| formula | space group | experimental value | functional | remark | result |
|---|---|---|---|---|---|
| monoclinic SnGeS3 | P21/c | volume 24.47 Å³/atom (diffraction) | DFT (r2SCAN) | - | volume per atom 26.7 Å3/atom |
| tetragonal ZnSb2O6 | P42/mnm | a = 4.66, c = 9.24 Å (tetragonal) | MS2 | - | lattice parameter a 4.696 Å; lattice parameter c 9.326 Å |
| orthorhombic CaGeO3 perovskite | - | - | optB88-vdW | - | elastic tensor component C33 300 GPa; elastic tensor component C44 114 GPa; elastic tensor component C66 133 GPa |
| NaCaB5O6(OH)6·5H2O | P-1 | - | vdW-DF-cx | - | formation energy -1.67 eV per atom |
| Yb2CdS4 | Fd-3m | - | revTPSS | - | spin moment of ytterbium 0.62 Bohr magnetons |
| NaCl-type BaO | - | highest zone-centre phonon 146 cm⁻¹ (infrared TO mode) | r²SCAN+D3 | without LO-TO splitting | maximum zone-center phonon frequency (no LO-TO splitting) 110 cm⁻¹ |
| cubic Laves phase CeAl2 | - | ordered moment 0.63 μB (for Ce, site-averaged ordered moment) | DFT (PBE) | - | spin moment of cerium 0.74 Bohr magnetons |
| cubic Sr(NO3)2 | Pa-3 | a = 7.78 Å (293 K) | r²SCAN+D4 | - | lattice parameter a 7.732 Å |